Calculated properties

Cr3CdCa2O9 in P21/m was studied in PBE+U, where its largest on-site spin moment equals 2.330 μB.

LiFeF3 in Cmc21 was studied in AM05, where its largest on-site spin moment equals 3.317 μB.

Li3Ni2NbO6 in C2/m was studied in r2SCAN, where its largest on-site spin moment equals 1.650 μB.

Within PBE, Ni7Ca3Si4 in Pnnm is found to have a largest on-site spin moment of 0.000 μB.

V5Ca5O14 in P1 was studied in PBE+U, where its largest on-site spin moment equals 2.060 μB.

FeLiS2O8 in C2/m (at a pressure of 2 GPa) was studied in PBEsol, where its largest on-site spin moment equals 3.785 μB. Measurements on FeLiS2O8 (P21/c) at ambient pressure find an ordered moment of 4.33 μB (for Fe, 1.85 K, neutron powder diffraction).

NiI2 in C2/m was studied in r²SCANh, where its largest on-site spin moment equals 1.532 μB. Experimentally, NiI2 (C2/m) has an ordered moment of 1.6 μB (for Ni, 4.2 K).

VZnCoGe2 in Pmma was studied in PBE, where its largest on-site spin moment equals 0.000 μB.

Within r2SCAN, VTi3O8 in Cm ((001) plane strained biaxially by +1%) is found to have a largest on-site spin moment of 0.754 μB.

Within PBE, crednerite (MnCuO2) (ε = +1.5% along [010], all other strain components zero) is found to have a largest on-site spin moment of 3.662 μB. Measurements on unstrained MnCuO2 (C2/m) find an ordered moment of 3.03 μB (for Mn, 4 K, neutron powder diffraction).

Within PBE+U, MnLiO2 in P2/c (at a pressure of 6 GPa) is found to have a largest on-site spin moment of 3.707 μB. When MnLiO2 (Pmmn) is measured, the ordered moment is 3.69 μB (for Mn, at 11 K, by neutron diffraction, on a powder).

Within optB88-vdW, spinel ZnCr2S4 in Fd-3m is found to have a largest on-site spin moment of 2.870 μB.

Within PW91, LuFe2O4 in C2/m (-1% biaxial strain in the (001) plane) is found to have a largest on-site spin moment of 3.622 μB.

VCaO3 in Cmcm was studied in r2SCAN, where its largest on-site spin moment equals 1.025 μB.

Within r2SCAN, MnSbPO5 in C2/m is found to have a largest on-site spin moment of 4.610 μB.

Sn6Mn6Y in P6/mmm (constrained to the ZrMn6Sn6 lattice) was studied in optB88-vdW, where its largest on-site spin moment equals 2.160 μB. When unstrained Sn6Mn6Y (P6/mmm) is measured, the ordered moment is 1.95 μB (single crystal, for Mn, 1.5 K, single-crystal neutron diffraction).